Simulation summary

formula  symmetry  observed  theory  result
zircon-type CeVO₄  -  bulk modulus = 125 GPa (zircon, powder, 300 K, high-pressure synchrotron XRD)  HSE06+D3  B_0 127 GPa
rutile MgF2  P42/mnm  cohesive energy = 4.91 eV per atom (heats of formation)  r²SCAN+rVV10  energy required to separate the solid into free neutral atoms 5.07 eV per atom
SrB4O7  Pmn21  formation enthalpy = -3332.6 kJ/mol (orthorhombic, 298 K)  optB86b-vdW  formation energy -2.78 eV per atom
monoclinic RbInS₂  #15  -  DFT (LDA)  calculated band-gap energy 2.12 eV
trigonal LiCaAlF₆  #163  volume = 11.63 Å³/atom (diffraction)  r²SCAN+rVV10  atomic volume 11.4 A^3/atom
fluorite-type YH₂  -  volume = 12.02 Å³/atom (diffraction)  DFT (PBEsol)  atomic volume 11.4 A^3/atom
B2 YRh  Pm-3m  -  r²SCAN+rVV10  Rh spin magnetic moment m_s 0.00 μ_B
Mn7SiO12  I41/acd  -  BLYP  elastic stiffness constant C33 268 GPa; elastic stiffness constant C44 70.4 GPa; elastic stiffness constant C66 55.1 GPa
gadolinium gallium garnet (Gd₃Ga₅O₁₂)  -  volume = 11.87 Å³/atom (diffraction)  vdW-DF2  atomic volume 12.9 A^3/atom
orthorhombic Bi₂I₄O₁₃  #19  volume = 15.62 Å³/atom (163 K, diffraction)  PBE0  atomic volume 16.2 A^3/atom
B20 FeGe  P213  Debye temperature = 390 K (cubic B20, single crystal, calorimetric, low-temperature specific heat)  AM05  P-wave velocity 6.09 km/s; S-wave velocity V_S 3.38 km/s; characteristic Debye temperature Θ 489 K
α-quartz GeO2  P3121  volume = 13.53 Å³/atom (diffraction)  PET-OMATPES (a learned potential that was trained on r²SCAN), at its own relaxed structure and not DFT's  atomic volume 13.5 A^3/atom